[PBE] Mo5PtB2 (I4/mcm): density = 10.84 g/cm³, energy above competing phases = 85 meV/atom, cohesive energy = 6.45 eV/atom, states at Fermi level = 0.54 per eV per atom
[PBE] Ge(TeO3)2 (P-3): volume = 18.8 Å³ per atom; vs experimental value: Ge(TeO3)2 (P21/c): volume 14.81 Å³/atom (293 K, diffraction)